MnAu$_{6}$Ag$_{2}$ (C2/m, monoclinic), under biaxial strain of +2.4% in the (100) plane
functional: HSE06
density of states within about 0.2 eV of the Fermi level: 0.243 states/eV per atom
spin polarisation near the Fermi level: 4.50 %
largest spin moment on one atom: 4.583 μB

C$_{4}$H$_{5}$NO$_{4}$Se (P$\bar{1}$, triclinic), uniaxially strained by +2.4% along [010]
functional: HSE06+D3(BJ)
volume: 10.7 Å³/atom

MgLiCuSiSTe$_{3}$ (P1, triclinic)
functional: SevenNet-0 (machine-learned potential)
formation energy: -0.58 eV/atom

MgGa$_{2}$Se$_{4}$ (R3m, rhombohedral)
functional: r2SCAN
remark: doubtful: the gap is so narrow that the bands may be crossed or inverted
computed band gap: 0.13 eV
observed: MgGa2Se4 (defect chalcopyrite-like, tetragonal, I-4): band gap 2.96 eV (powder, 300 K, UV-Vis-NIR diffuse reflectance)

Pd$_{2}$Cu$_{13}$ (P$\bar{1}$, triclinic)
functional: r2SCAN
formation energy: -0.04 eV/atom

Na$_{2}$Ta$_{2}$Se$_{3}$S (P3m1, trigonal), under biaxial strain of -2% in the (0001) plane
functional: PBEsol
volume: 18.7 Å³/atom

InCu$_{2}$Sb (P4/mmm, tetragonal)
functional: PET-OMAD-S (machine-learned potential)
lowest optical phonon at the zone centre (negative if imaginary): -83.31 cm⁻¹

HfV$_{3}$CN$_{2}$ (Imm2, orthorhombic)
functional: PBEsol
volume: 10.5 Å³/atom

Sn6S5 (C2/m), -0.8% uniaxial strain along [001]
functional: CHGNet 0.3.0 (machine-learned potential)
remark: doubtful: it relaxed to a cell whose proportions differ from the given one's by over 8%
volume: 26.0 Å³/atom

RbCaSbBr$_{6}$ (P312, trigonal)
functional: PET-MAD-S 1.6 (machine-learned potential)
lowest optical phonon at the zone centre (negative if imaginary): 21.68 cm⁻¹

MoCo$_{3}$NiSi$_{7}$ (Pmm2, orthorhombic)
functional: PET-OMat-S (machine-learned potential)
bulk modulus: 163 GPa

WHf3S4Se4 (R3m)
functional: r2SCAN
density: 6.984 g/cm³
mean distance to the nearest neighbour: 2.523 Å
lattice constant a: 7.436 Å
lattice constant c: 17.33 Å
mean distance from the Hf site to its 6 nearest neighbours: 2.596 Å

In$_{6}$AlAs$_{6}$Bi (R3m, rhombohedral)
functional: SevenNet-l3i5 (machine-learned potential)
elastic constant C44: 17.11 GPa
Poisson's ratio (Hill average): 0.324
longitudinal speed of sound in a polycrystal: 3.652 km/s
transverse speed of sound in a polycrystal: 1.863 km/s
elastic Debye temperature: 199.5 K

C$_{51}$H$_{33}$Cl$_{3}$O$_{4}$S$_{4}$ (P1, triclinic)
functional: rVV10
lattice constant a: 8.849 Å
lattice constant b: 9.280 Å
lattice constant c: 13.37 Å
density: 1.547 g/cm³
mean distance to the nearest neighbour: 1.212 Å
shortest distance from S to its first shell of neighbours: 1.464 Å
observed: a = 8.976, b = 9.301, c = 13.594 Å (single crystal, 150 K, single-crystal X-ray diffraction, on the paper's own axes)

Cd$_{2}$HgZnS$_{4}$ (Pm, monoclinic)
functional: HSE06@PBE
computed band gap: 1.72 eV

La$_{2}$TiNiO$_{6}$ (R$\bar{3}$, rhombohedral)
functional: r2SCAN
volume: 12.0 Å³/atom

BaSrAg$_{2}$P$_{2}$ (P$\bar{3}$m1, trigonal)
functional: r2SCAN
formation energy: -0.89 eV/atom

LaZn$_{3}$Al (I4mm, tetragonal), uniaxially strained by -1.6% along [110]
functional: PET-OMat-S (machine-learned potential)
energy relative to the unstrained cell: 1.179 meV/atom
uniaxial stress, positive in tension: -1.162 GPa

Mg4STe3 (R3m)
functional: r2SCAN
elastic constant C33: 73.66 GPa
elastic constant C44: 12.34 GPa
Poisson's ratio (Hill average): 0.340
longitudinal speed of sound in a polycrystal: 4.195 km/s
transverse speed of sound in a polycrystal: 2.068 km/s
elastic Debye temperature: 220.8 K

Hf$_{2}$N (I4$_{1}$/amd, tetragonal)
functional: vdW-DF-cx
remark: doubtful: it includes the strain energy of another functional's geometry
formation energy: -1.50 eV/atom

Ca$_{6}$Mg$_{2}$CN (P4/mmm, tetragonal), at 0.5 gigapascals
functional: CHGNet 0.3.0 (machine-learned potential)
volume: 25.5 Å³/atom

Ag$_{4}$In$_{3}$Sn$_{2}$Sb (P3m1, trigonal)
functional: SevenNet-l3i5 (machine-learned potential)
shear modulus (Hill average): 8.04 GPa
Young's modulus (Hill average): 23.01 GPa
elastic constant C11: 59.39 GPa
elastic constant C12: 52.24 GPa
elastic constant C13: 49.01 GPa
elastic constant C33: 84.58 GPa

R-phase NiTi (P$\bar{3}$, trigonal)
functional: r2SCAN
lattice constant a: 7.212 Å
lattice constant c: 5.329 Å
density: 6.634 g/cm³
mean distance to the nearest neighbour: 2.464 Å
shortest distance from Ti to its first shell of neighbours: 2.387 Å
longest distance from Ti to its first shell of neighbours: 3.209 Å
observed: a = 7.341, c = 5.27 Å (diffraction); NiTi (high-temperature phase, Pm-3m): density 6.45 g/cm³ (Nitinol, near-equiatomic)

AgIn$_{5}$ (I4/mcm, tetragonal), at 3 gigapascals
functional: HSE06
computed band gap: 0.00 eV

MoW$_{3}$Te$_{8}$ (Imm2, orthorhombic), under biaxial strain of +2% in the (010) plane
functional: r2SCAN+rVV10
longest distance from W to its first shell of neighbours: 2.740 Å
strain normal to the (010) plane: -0.988 %

LiNbRhTl (F$\bar{4}$3m, cubic)
functional: PBEsol
volume: 15.8 Å³/atom

Fe$_{5}$Ge$_{2}$ (Ibam, orthorhombic), under biaxial strain of +1% in the (001) plane
functional: PBEsol
longest distance from Fe to its first shell of neighbours: 2.883 Å
strain normal to the (001) plane: -1.105 %

BaSrGe$_{2}$Se$_{4}$ (P2/m, monoclinic), cell parameters taken from BaSrSn$_{2}$Se$_{4}$
functional: HSE06
computed smallest direct gap: 1.991 eV

CaGeS2O8 (R-3m)
functional: r2SCAN
volume: 12.1 Å³/atom

V$_{2}$Pd$_{3}$ (I4/mmm, tetragonal), uniaxially strained by +1.5% along [110]
functional: BLYP
density of states within about 0.2 eV of the Fermi level: 1.052 states/eV per atom

MgSiAsP (P1, triclinic), ordering with P1 symmetry, 58% of pairs unlike
functional: SCAN
mean electron effective mass: 0.35 m_e

BaSrCaFeO6 (P4/nmm)
functional: PBEsol+DMFT
largest lasting moment of a d shell in the paramagnet: 2.669 μB
largest instantaneous moment of a d shell: 2.968 μB